| Crystal | Symmetry | expt. | Method | Result |
|---|---|---|---|---|
| LiS₂Ta | P6̄m2, no. 187 | - | r2SCAN meta-GGA | ΔH_f -1.40 eV atom⁻¹ |
| AgCu₃Lu₄O₁₂ | Pm, no. 6 | - | DFT (PBEsol) | V/N 11.7 A^3/atom |
| LaHO | Pnma | - | DFT (PBE) | theoretical density 5.79 g/cm3; decomposition energy (negative if stable) 12 meV/atom; E_coh per atom 5.40 eV atom⁻¹ |
| spinel mercury chromite | - | - | PBE0 | ΔH_f -1.77 eV atom⁻¹ |
| Fe₂KO₄Rb | F4̄3m, no. 216 | - | r2SCAN meta-GGA | highest magnetic moment on any atom 3.42 μ_B; magnetization 0.00 T; min(E_non-FM) − E_FM -590 meV per magnetic atom |
| Li2CaGeO4 | I-42m | volume 10.89 Å³/atom (diffraction) | the RPA on the volume (on PBEsol's orbitals) | equilibrium volume V_0 within the random phase approximation (RPA) 10.88 A^3/atom |
| KCaBi | P63/mmc | - | r2SCAN+rVV10 | net magnetic moment μ 0.00 μB per atom |
| Pt₂ScSi₂ | P4/nmm, no. 129 | - | r2SCAN meta-GGA | net magnetic moment μ 0.00 μB per atom |
| Ge₂LaPt₂ | I4/mmm, no. 139 | - | r2SCAN meta-GGA | V/N 19.7 A^3/atom |
| Pa2Ru2In | P4/mbm | - | r2SCAN meta-GGA | net magnetic moment μ 0.00 μB per atom |
| titanium(III) fluoride | Pm, no. 6 | TiF3 (R-3c): volume 14.53 Å³/atom (diffraction) | r2SCAN+U | V/N 11.0 A^3/atom |
| BiF₄Tl | P4/mmm, no. 123 | - | r2SCAN meta-GGA | theoretical density 7.70 g/cm3; E_coh per atom 3.67 eV atom⁻¹ |